{"compound": "NbO2", "space_group": "I4_1/a, no. 88", "system": "-2.4% strain along [001], no Poisson relaxation", "method": "LAK", "calculated band gap [eV]": 0.6, "experimental value": "NbO2 (distorted rutile (tetragonal), I41/a): band gap 0.76 eV (film, 300 K, spectroscopic ellipsometry and absorption spectroscopy)"}
{"compound": "CdZnSnO4", "space_group": "Imma, no. 74", "system": "-4.5% [100] uniaxial strain", "method": "HSE06@PBE", "calculated band gap [eV]": 2.1}
{"compound": "YLuTa2O8", "space_group": "C2, no. 5", "system": "+3% [010] uniaxial strain", "method": "r²SCAN", "harmonic mean of the directional hole effective masses [m_0]": 1.861, "E_strained − E_unstrained [meV atom⁻¹]": 6.390, "tension-positive uniaxial stress [GPa]": 5.820}
{"compound": "RuAsP", "space_group": "Pmn2_1, no. 31", "system": "-2.25% strain along [001], no Poisson relaxation", "method": "PET-MAD-S 1.6+D3(BJ) (machine-learned potential)", "E_strained − E_unstrained [meV atom⁻¹]": 9.830, "tension-positive uniaxial stress [GPa]": -9.375}
{"compound": "Zn6SSe3Te2", "space_group": "P3m1, no. 156", "system": "pressure: 1.5 GPa", "method": "GLLB-SC", "electron effective mass [m_0]": 0.12}
{"compound": "HgBiO2", "space_group": "P6_3/mmc, no. 194", "system": "pressure: 6 GPa", "method": "GGA-PBE", "mean density of states in a window of roughly ±0.2 eV centred on EF [states/eV per atom]": 0.534}
{"compound": "WMo2N3", "space_group": "P-6m2, no. 187", "system": "(11-20) plane strained biaxially by +2%, remaining dimensions unchanged", "method": "GGA-PBEsol", "calculated band gap [eV]": 0.0}
{"compound": "willemite-II Si3N4", "space_group": "I-43d", "method": "MACE-MPA-0 (machine-learned potential)", "bulk modulus K [GPa]": 259, "experimental value": "Si3N4 (P63/m): bulk modulus 270 GPa (equation of state)"}
{"compound": "NbMoReWS8", "space_group": "Pmm2, no. 25", "method": "PBE+D3(BJ)", "V/N [A^3/atom]": 17}
{"compound": "Ti6AgAu", "space_group": "P4/mmm, no. 123", "system": "P4/mmm chemical order, 33% hetero-pairs", "method": "EAM (force field)", "V/N [A^3/atom]": 18}
{"compound": "WC-type MoP", "method": "vdW-DF-cx", "V/N [A^3/atom]": 14, "experimental value": "volume 14.35 Å³/atom (diffraction)"}
{"compound": "InGa2PBi2", "space_group": "I-4m2, no. 119", "system": "(001) plane strained biaxially by +3%, remaining dimensions unchanged", "method": "rev-vdW-DF2", "mean density of states in a window of roughly ±0.2 eV centred on EF [states/eV per atom]": 0.174}
{"compound": "Cu2InGaO4", "space_group": "P-3m1", "method": "GW (G0W0@PBE)", "calculated band gap [eV]": 1.4}
{"compound": "SrCaPI", "space_group": "Pmm2, no. 25", "method": "PBE+D3(BJ)", "V/N [A^3/atom]": 41}
{"compound": "Pb2ZrTiO6", "space_group": "I4mm, no. 107", "system": "(001) plane strained biaxially by -2.4%", "method": "PET-MAD-S 1.6 (machine-learned potential)", "E_strained − E_unstrained [meV atom⁻¹]": 8.411, "average in-plane stress (σxx + σyy)/2 (tensile > 0) [GPa]": -3.270}
{"compound": "LiMnO2", "space_group": "P2/c, no. 13", "system": "[001]–[010] shear strain: +4.5%", "method": "PBE+U", "magnetization M [Bohr magnetons per atom]": 0.0}
{"compound": "Zn6STe5", "space_group": "Cm, no. 8", "system": "(010) plane strained biaxially by +2%, remaining dimensions unchanged", "method": "PET-MAD-S 1.6+D3(BJ) (machine-learned potential)", "E_strained − E_unstrained [meV atom⁻¹]": 8.198, "average in-plane stress (σxx + σyy)/2 (tensile > 0) [GPa]": 2.345}
{"compound": "HfSiO4", "space_group": "Imm2, no. 44", "system": "pressure: 7.5 GPa", "method": "GGA-PBE", "V/N [A^3/atom]": 18, "experimental value": "HfSiO4 (I41/amd) at ambient pressure: volume 10.73 Å³/atom (diffraction)"}
{"compound": "ScLuAl2O6", "space_group": "P-3m1, no. 164", "method": "GGA-PBEsol", "harmonic mean of the directional hole effective masses [m_0]": 1.082}
{"compound": "Al3B5N8", "space_group": "Amm2, no. 38", "method": "HSE", "calculated band gap [eV]": 4.1}
{"compound": "In8PAs7", "space_group": "R3, no. 146", "system": "-1.5% [1-100] uniaxial strain", "method": "GGA-PBE", "V/N [A^3/atom]": 26}
{"compound": "BaHg", "space_group": "Pm-3m, no. 221", "method": "optB86b-vdW", "remark": "without LO-TO splitting", "highest Γ-point phonon frequency [cm⁻¹]": 76}
{"compound": "Hg2Zn2SeSTe2", "space_group": "P3m1, no. 156", "system": "+3% strain along [0001], no Poisson relaxation", "method": "GGA-PBEsol", "calculated band gap [eV]": 0.0}
{"compound": "Ga2TeSe", "space_group": "R3m, no. 160", "method": "MACE-MPA-0+D3(BJ) (machine-learned potential)", "lowest zone-center optical phonon frequency (negative if imaginary) [cm⁻¹]": 51.15}
{"compound": "InGaN2", "space_group": "Pmc21", "system": "+0.75% uniaxial strain along [010]", "method": "GFN1-xTB (tight binding)", "remark": "without LO-TO splitting", "highest Γ-point phonon frequency [cm⁻¹]": 457}
{"compound": "Mg2TaSb3O12", "space_group": "Cmm2", "method": "GGA-PBEsol", "harmonic mean of the directional hole effective masses [m_0]": 1.565, "Hill shear modulus [GPa]": 94.61, "E_Hill [GPa]": 240.4, "νH": 0.271, "isotropic aggregate VP [km/s]": 6.868}
{"compound": "Sn2Si6C7Ge", "space_group": "P3m1, no. 156", "system": "(0001) plane strained biaxially by +0.8%", "method": "GFN1-xTB (tight binding)", "V/N [A^3/atom]": 13}
{"compound": "LiMgBO3", "space_group": "C2/c, no. 15", "method": "GGA-PBEsol", "remark": "without LO-TO splitting", "highest Γ-point phonon frequency [cm⁻¹]": 1288}
{"compound": "SrZrCo4Ge4", "space_group": "C2/m", "system": "+1.5% biaxial strain in the (010) plane", "method": "SevenNet-l3i5 (machine-learned potential)", "E_strained − E_unstrained [meV atom⁻¹]": 3.642, "average in-plane stress (σxx + σyy)/2 (tensile > 0) [GPa]": 2.394}
{"compound": "In2AsSb", "space_group": "R3m", "system": "-1% uniaxial strain along [1-100]", "method": "GGA-PBE", "V/N [A^3/atom]": 33}
{"compound": "Al4PAsSb2", "space_group": "Cm", "system": "+1% biaxial strain in the (100) plane", "method": "HSE06@PBE", "calculated minimum direct band gap [eV]": 1.004}
{"compound": "CoRu3Si4", "space_group": "Pm, no. 6", "method": "GGA-PBE", "density [g/cm^3]": 7.447, "average nearest-neighbor distance ⟨dNN⟩ [Å]": 2.398, "a-axis length [Å]": 5.686, "lattice parameter b [Å]": 2.959, "lattice constant c [Å]": 6.288, "conventional-cell β [degrees]": 90.04}